Simulation summary

- Zr2NiZn3 intermetallic in P6_3/mmc: PBEsol density of states within about 0.4 eV of the Fermi level 0.872 states/eV per atom, shear modulus (Hill average) 76.34 GPa, Young's modulus (Hill average) 192.3 GPa, elastic constant C11 221.7 GPa, elastic constant C12 88.52 GPa, elastic constant C13 81.28 GPa
- Ni3CuAl4 intermetallic in Pmmm, neutral V_{Al} (next to 4 Cu and 4 Ni), 32-atom host supercell: r2SCAN+rVV10 density of states within about 0.4 eV of the Fermi level 0.363 states/eV per atom
- Ta3AlC2 (tantalum aluminum carbide) in P6_3/mmc, Ge_{C}, 1 in every 16 substituted: TM density of states within about 0.4 eV of the Fermi level 0.220 states/eV per atom
- L12 Fe3Ge: r2SCAN density of states within about 0.4 eV of the Fermi level 0.494 states/eV per atom, spin polarisation near the Fermi level -5.87 %, largest spin moment on one atom 2.581 μB [experiment: ordered moment = 2.2 μB (for Fe, by magnetisation measurements)]